First-principles data

- PdTa2S6 (C2/m), -1.5% uniaxial strain along [010]: PBE+D3(BJ) d_max from Ta to its first coordination shell 2.601 Å, mean ε_trans 0.287 %
- Ga2YN3 (P-3m1): HSE06 computed lowest direct bandgap 2.517 eV
- K3MoF6 (Fm-3m), at 15 GPa: PBEsol (remark: doubtful) maximum spin magnetic moment on a single atom 1.503 Bohr magnetons
- BaVS3 (P63/mmc), on the lattice of BaHfS3: PBE density of states N(E) averaged over approximately EF ± 0.2 eV 0.460 states/eV per atom, near-EF spin polarization 87.30 %, maximum spin magnetic moment on a single atom 1.047 Bohr magnetons
- SbTaO4 (Cmmm): SevenNet-l3i5 (machine-learned potential) G_VRH 55.88 GPa, VRH-averaged elastic modulus E 149.0 GPa
- AlGa2N3 (P3m1), at 12 GPa: PBEsol volume strain εV -5.375 %
- WZrN2 (P-6m2), +2% uniaxial strain along [0001]: PBE unit-cell parameter a 2.958 Å, length of lattice vector c 5.899 Å, volumetric mass density 11.26 g/cm^3, mean nearest-neighbor separation 2.202 Å, shortest center-to-vertex distance in the W coordination polyhedron 2.144 Å, d_max from W to its first coordination shell 2.144 Å
- Cs2AgBiBr6 (Fm-3m): PBEsol (remark: without LO-TO splitting) highest phonon wavenumber at q = 0 (without LO–TO splitting) 175 cm-1; vs lab value: highest zone-centre phonon = 177.3 cm⁻¹ (single crystal, multi-wavelength Raman spectroscopy)